Simulation summary

Formula & Space group & System & Method & Remark & Result & experiment \\
\hline
Sr2RhTaO6 & P21/c & - & r2SCAN+rVV10 & - & net magnetic moment μ 0.00 μB per atom & - \\
braggite (PdPt$_3$S$_4$) & - & - & r2SCAN+rVV10 & - & E$_{form}$ -0.50 eV/atom & - \\
Tl$_2$Zn$_3$Te$_4$ & C222, #21 & - & HSE06 & - & computed E$_g$ (direct) 0.97 eV & - \\
SrSc$_4$TiRu$_4$ & P4/nmm, #129 & - & r²SCAN & - & E$_{form}$ -0.52 eV/atom & - \\
zinc aluminate spinel & Fd$\bar{3}$m, #227 & - & PBE0 & - & E$_{form}$ -2.78 eV/atom & formation enthalpy = -2071 kJ/mol, or -3.0668 eV/atom (298 K) \\
AuTiS$_2$ & P$\bar{6}$m2, #187 & (10$\bar{1}$0) surface plane & GGA-PBE & - & surface energy 0.77 J/m² & - \\
ferrierite-type SiO$_2$ at 261 K and 6 bar & - & - & PBE-D3(BJ) & - & energy with respect to the quartz polymorph 10.3 kJ/mol per T & - \\
Zr dissolved in Al at 520°C under +1 GPa & - & - & PBEsol energies in the five-frequency model & positive pressure is hydrostatic tension & overall activation energy for diffusion of solute atoms 1.85 eV & - \\
beta-cadmium monouranate & - & element: O, temperature: 1200, vacancies: 2 & PET-OMat corrected by r2SCAN, by classical dynamics & - & log10 O self-diffusivity (or upper limit) in MD simulations with a DFT-corrected force field at T = 1200 K and 2% O-site vacancy concentration -6.97 cm²/s; logarithm of the oxygen ion conductivity (or its upper limit) at 1200 K with 2% vacancies on the oxygen sublattice -1.67 log₁₀ of S/cm; activation energy of oxygen self-diffusion with 2% vacancies on the oxygen sublattice from molecular dynamics with a DFT-corrected interatomic potential 0.76 eV & - \\
Ni3Si5As & Imm2 & interstitial H & r²SCAN & - & E$_b$ of one added H atom -1.16 eV; V(host + one H atom) − V(host) 6.5 Å3; net cell magnetic moment change ΔM for one added H atom 0.00 μB & - \\
Au3In2Bi & Cmcm & - & r2SCAN+rVV10 & - & atomic volume 21.8 Å^3/atom & - \\
K$_2$CaRuH$_6$ & Fm$\bar{3}$m, #225 & (110) surface plane & r2SCAN+rVV10 & - & surface energy 0.96 J/m² & - \\
NaBa$_2$MoO$_6$ & Fm$\bar{3}$m, #225 & - & r2SCAN+U & - & E$_{form}$ -2.43 eV/atom & - \\
Zr$_4$Te$_3$ & C2/m, #12 & (10$\bar{1}$) surface plane & r2SCAN+rVV10 & - & workfunction 3.63 eV & - \\
Ni11Bi3As10 & P21/m & - & r²SCAN & - & E$_{form}$ -0.23 eV/atom & - \\
yttrium mononitride (YN) & P6$_3$/mmc, #194 & - & r²SCAN & - & E$_{form}$ -1.60 eV/atom & YN (fcc, Fm-3m): formation enthalpy = -71.5 kcal/mol (298 K) \\
BaThS$_3$ & Pnma, #62 & P incorporated on the S sublattice & the study of a defect (r2SCAN+rVV10, against HSE06's band edges) & - & luminescence peak position 1.44 eV; defect capture barrier E$_b$ (classical) 0.99 eV & - \\
In7 Nd1 Rh2 & I4/mmm & - & r²SCAN & - & E$_{form}$ -0.50 eV/atom & - \\
hcp scandium & P6$_3$/mmc, #194 & - & GGA-PBE & - & computed electronic band gap 0.00 eV & band gap = 0 eV (a metal, no gap) \\
Ag$_2$TeCl$_6$ & P$\bar{3}$1m, #162 & - & DD-r2SCANH with spin-orbit coupling & - & computed electronic band gap 2.40 eV & - \\
C in strained Al$_{14}$Ga$_{31}$In$_3$N$_{48}$ (ε = −0.8%) & - & - & HSE (32% exact exchange) & - & mixing energy with respect to the strain-free binaries 47 meV per cation & - \\
BaPbP & P4/nmm, #129 & (111) surface plane & r²SCAN & - & workfunction 3.35 eV & - \\
ZnIn$_2$Ga$_2$O$_7$ & P6$_3$mc, #186 & (10$\bar{1}$1) surface plane & r²SCAN & may be polar & surface energy 1.45 J/m² & - \\
Zn$_3$BN$_3$ & P6$_3$/mmc, #194 & - & r2SCAN+rVV10 & - & density 5.13 g/cm3; E$_{coh}$ per atom 4.04 eV/atom & - \\
ZnSiAs2 & R3m & - & r²SCAN & - & E$_{form}$ -0.17 eV/atom & ZnSiAs2 (I-42d): formation enthalpy = -92.9 kJ/mol \\
Os2ZrAl & Fm-3m & (100) surface & r²SCAN & - & surface energy 2.56 J/m² & - \\
Hg in Al11Ga21In4N36 & - & - & HSE06 configuration-coordinate curves (equal parabolas), with PBE+U band edges corrected to HSE06 & - & hole capture barrier 0.393 eV & - \\
GaSe:Zn ([Zn] = 10^18 cm⁻³, growth temperature 600 °C, anion share 1) & - & - & VASP (PBEsol) & in holes, at the solubility limit & log10 doping limit (cm⁻³) 17.36 & - \\
Pd5P & Cmcm & - & r²SCAN & - & net magnetic moment μ 0.00 μB per atom & - \\
Ta$_6$C$_2$N & P$\bar{3}$1m, #162 & (10$\bar{1}$0) surface plane & r²SCAN & - & surface energy 3.22 J/m² & - \\
MoS$_2$:Nb ([Nb] = 10^20.67 cm⁻³, growth temperature 1100 °C, anion share 0.85) & - & - & VASP (PBEsol) & - & decimal logarithm of the hole number density per cubic centimetre 20.67; supersaturation Δμ -0.248 eV & - \\
CaIn2O4 & Fd-3m & - & G₀W₀@r2SCAN, before the exciton & - & computed G0W0 band gap without excitonic effects 3.99 eV & - \\